First-principles data

compound & symmetry & system & functional & remark & result & observed \\
\hline
AgCu$_3$ & #123 & - & PET-OMAD-S (machine-learned potential) & - & atomic volume 12.7 Å³/atom & - \\
VMoO$_5$ & #85 & - & PBEsol+DMFT & - & calculated bandgap 0.29 eV & optical gap = 0.9 eV (direct allowed plot, lower of two edges, photoacoustic spectroscopy) \\
ramsdellite TiO2 & Pnma & Ge substituting for O (site 2 of 2), 1 in 16 & PBEsol+SOC & - & total spin moment per cell 1.998 μB; maximum local spin moment 0.329 μB; maximum on-site orbital magnetic moment (absolute value) 0.008 μB & - \\
hexagonal Gd$_2$O$_2$S(11-20) & - & film thickness 7.6 Å & HSE06 & - & maximum local spin moment 6.912 μB & - \\
Cd$_4$OF$_6$ & #137 & neutral Cd monovacancy ($\mathrm{V_{Cd}}$), 44-site supercell & PBEsol & - & total spin moment per cell 2 μB; maximum local spin moment 0.757 μB & - \\
Ca2ScSbO6 & P21/c & (010) surface, 8.5 Å film & HISS+SOC & - & calculated bandgap 4.68 eV & - \\
Cs$_3$TeO$_4$F & #215 & substitutional As impurity at the O site ($\mathrm{As_{O}}$), 1/16 substitution & DD-r²SCANH & doubtful & calculated largest gap near E$_F$ 2.133 eV & - \\
Sr2Mg2GaSn & Pmc21 & - & LDA & - & atomic volume 26.8 Å³/atom & - \\
TaV3Se10 & Pm & - & r²SCAN+D3(BJ) & - & effective mass of electrons 1.22 m_0 & - \\
BaPo & Fm-3m & (110) surface, 12.5 Å film & PBEsol & - & ionization potential 3.75 eV & - \\
Hf$_4$S$_3$Se$_4$Te & #156 & substitutional Lu impurity at the Hf site ($\mathrm{Lu_{Hf}}$) (site 2 of 4), 1/12 substitution & r²SCAN+D3(BJ) & - & ΔE$_{sub}$ 0.03 eV & - \\
Y$_2$PtSi & #38 & neutral Si monovacancy ($\mathrm{V_{Si}}$), 24-site supercell & PBEsol & - & mean density of states in a window of roughly ±0.4 eV centred on E$_F$ 0.620 states/eV per atom & - \\
Zr$_2$TaNb$_2$VN$_2$ & #107 & - & r2SCAN & - & atomic volume 14.8 Å³/atom & - \\
Ba$_2$CaRuO$_6$ & #87 & - & HISS & not the ground state & maximum local spin moment 1.266 μB & - \\
NbCoAs(010) & #62 & film thickness 3.7 Å & r2SCAN & - & surface energy σ 1.81 J m⁻² & - \\
Ru$_3$CuAl$_4$ & #47 & neutral Cu monovacancy ($\mathrm{V_{Cu}}$), 32-site supercell & r2SCAN & - & displacement d$_{max}$ of the most displaced host atom 0.105 angstrom & - \\
GaAl$_2$P$_2$As & #8 & neutral Cu in an interstitial position ($\mathrm{Cu_{i}}$), 36-site supercell & r2SCAN & - & displacement d$_{max}$ of the most displaced host atom 0.079 angstrom & - \\
Zr$_{10}$FeSb$_5$ & #5 & neutral Sb monovacancy ($\mathrm{V_{Sb}}$) (next to 2 Fe and 8 Zr), 32-site supercell & HSE06 & doubtful & total spin moment per cell 4.896 μB & - \\
Co2CuAl2 & I4/mmm & - & PBEsol & - & net magnetization 0.48 μB/atom & - \\
NbNiAs & #62 & - & PBEsol+DMFT & - & highest long-lived on-site d-electron moment in the paramagnetic (PM) phase 0.028 μB; max. d-shell μ$_{inst}$ 1.724 μB; m*/m$_{band}$ 1.169 & - \\
SrZn2F6 & P-31m & - & HSE06 & - & atomic volume 14.4 Å³/atom & - \\
Li$_2$AgAsS$_4$ & #121 & - & PBEsol & - & compression modulus 41 GPa & - \\
BaAgSb & P63/mmc & Ni substituting for Ag, 1 in 8 & LDA & doubtful: the moment doesn't fit the electron count, so bands are partly filled on this k-mesh & calculated energy separation between the highest filled and lowest empty states 0.000 eV & - \\
TiW8 & I4/mmm & - & vdW-DF2 & - & mean density of states in a window of roughly ±0.2 eV centred on E$_F$ 0.379 states/eV per atom & - \\
Sn$_4$SO$_2$Se$_3$Te$_2$ & #6 & - & r²SCAN+rVV10 & - & average distance from S to its 3 nearest neighbors 2.562 angstrom; average distance from O to its 3 nearest neighbors 2.193 angstrom & - \\
ScGaSi2O7 & C2 & - & RPA@r²SCAN & - & E$_f$ -3.02 eV atom⁻¹ & - \\
Ti$_2$Ag$_3$(100) & #129 & film thickness 10.0 Å & r2SCAN & - & surface energy σ 1.64 J m⁻² & - \\
In2Al3P2As3 & Imm2 & (100) surface, 4.1 Å film & HSE06 & - & average nearest-neighbor distance 2.396 angstrom; film thickness measured between the outermost atomic centers 3.160 angstrom; minimum interatomic distance 2.278 angstrom & - \\
ordered InSe$_{0.5}$S$_{0.5}$ & #186 & freestanding sheet, 4-layer stack & HSE06+D3 & - & calculated direct gap E$_g$,dir 1.762 eV & - \\
Ba$_2$ThCu$_2$S$_5$ & #12 & substitutional Mn impurity at the Cu site ($\mathrm{Mn_{Cu}}$), 1/6 substitution & PBE0 & - & calculated largest gap near E$_F$ 1.295 eV; calculated energy separation between the highest filled and lowest empty states 0.989 eV; total spin moment per cell 4 μB; maximum local spin moment 4.195 μB & undoped Ba2ThCu2S5 (C2/m): band gap = 1.86 eV (single crystal, single-crystal optical measurement) \\
NbNiSi & #129 & - & r2SCAN & - & calculated bandgap 0.00 eV & - \\
Pd$_6$Cu$_2$Ge(001) & #12 & film thickness 15.4 Å & PET-OMat-S (machine-learned potential) & - & surface energy σ 1.65 J m⁻² & - \\